a (001)-oriented Ru2GeSi surface (P21) (14.5 Å film) was studied in GGA-PBEsol, where its work function equals 4.7 eV.

The (100) surface of TiWNi4 (C2/m) (11.7 Å film) was studied in GGA-PBE, where its work function equals 4.8 eV.

Within DFT-LDA, Sn substituting for Al (SnAl) (next to 1 Ga and 3 Se) in a sheet of Al2InGaTeSe3 (1 in 8) (remark: doubtful) is found to have a work function of 4.7 eV.

a (001)-oriented B20 FeSi surface (4.4 Å film) was studied in GGA-PBE (remark: doubtful), where its work function equals 4.7 eV.

The (001) surface of pyrite-type SiP2 (Pa-3) (8.5 Å film) was studied in optB88-vdW, where its work function equals 5.1 eV.

The (110) surface of MoNiSi (F-43m) (9.9 Å film) was studied in PBE+rVV10L, where its work function equals 4.8 eV.

Within GGA-PBEsol, a (111)-oriented L12-ordered Fe3Pt surface (6.4 Å film) is found to have a work function of 5.0 eV.

Within GGA-PBE, a (001)-oriented CrB-type ScSi surface (10.9 Å film) is found to have a work function of 3.7 eV.

Within r²SCAN, a 2D form of 1T-TiSe2 (4 layers) is found to have a work function of 5.5 eV.

A (0001) film of W2Mo5 (about 13 Å thick ({111} on the underlying cubic axes), with Nb for the outermost Mo) was studied in GGA-PBEsol, where its work function equals 3.5 eV.

Within GGA-PBEsol, a (010)-oriented Pd4Co2Si3 surface (Amm2) (20.6 Å film) is found to have a work function of 4.9 eV.

Within optB88-vdW, a sheet of NbSSe (P-3m1) (2 layers) is found to have a work function of 5.9 eV.

A (100) thin film of VO2 (about 11 Å thick, with S for the outermost O) was studied in GGA-PBEsol, where its work function equals 5.8 eV.

A (10-10) film of Ti (about 13 Å thick, with Ta for the outermost Ti) was studied in DFT-LDA, where its work function equals 4.4 eV.

Within DFT-LDA, a (10-10)-oriented WN surface (P63mc) (5.0 Å film) is found to have a work function of 5.2 eV. When WN (phase not stated) is measured, the work function is 5 eV.

a (110)-oriented tetragonal WSi2 surface (I4/mmm) (6.8 Å film) was studied in r²SCAN+SOC, where its work function equals 4.3 eV. As measured, WSi2 (I4/mmm) has a work function of 4.7 eV (approximate mid-value of reported values).

Within GGA-PBE, a (10-10)-oriented hexagonal ReB2 surface (5.0 Å film) is found to have a work function of 4.6 eV.

The (110) surface of NdB6 (Pm-3m) (8.7 Å film) was studied in r²SCAN, where its work function equals 5.1 eV. Experimentally, it has a work function of 3.16 eV (single crystal, (110) face, 295 K, photoemission).

a (010)-oriented Ti2NbN3 surface (Immm) (4.3 Å film) was studied in GGA-PBE, where its work function equals 2.8 eV.

The (11-20) surface of MnFe3 (P-6m2) (3.7 Å film) was studied in GGA-PBEsol (remark: doubtful), where its work function equals 4.6 eV.

Within GGA-PBEsol, a (10-10)-oriented L11 NiCu surface (3.6 Å film) is found to have a work function of 4.9 eV.

Within DFT-LDA, a (010)-oriented HfTiSi4 surface (Amm2) (3.6 Å film) is found to have a work function of 4.6 eV.

Within GGA-PBEsol, a (001)-oriented β-Ag2Se surface (11.5 Å film) is found to have a work function of 5.0 eV.

The (100) facet of umangite (Cu3Se2) (9.4 Å film) was studied in GGA-PBEsol, where its work function equals 5.5 eV.

a (110)-oriented AlN surface (Fm-3m) (4.3 Å film) was studied in GGA-PBE, where its work function equals 4.4 eV. Experimentally, AlN (P63mc) has a work function of 4.7 eV.

Within DFT-LDA, the (111) surface of Ni (Fm-3m) (8.0 Å film) is found to have a work function of 5.3 eV. Experimentally, the (111) surface of Ni (Fm-3m) has a work function of 5.22 eV (fcc, single crystal, (111) face, thermionic emission).

Within GGA-PBEsol, a (11-20)-oriented HfZrC2 surface (P-6m2) (10.0 Å film) is found to have a work function of 3.6 eV.

a (10-10)-oriented Fe2P-type Pt2Ge surface (11.8 Å film) was studied in GGA-PBE, where its work function equals 5.0 eV.

a (11-20)-oriented CoNiCu surface (P3m1) (4.9 Å film) was studied in GGA-PBEsol, where its work function equals 4.5 eV.

Within GGA-PBE, a (100)-oriented W2Ga5 surface (P4/mbm) (9.1 Å film) is found to have a work function of 4.4 eV.

Within DFT-LDA, the (110) facet of beta-brass (CuZn) (Pm-3m) (8.4 Å film) is found to have a work function of 4.6 eV.

a (10-10)-oriented AgCu2 surface (P-3m1) (11.7 Å film) was studied in PBEsol+D3(BJ), where its work function equals 4.6 eV.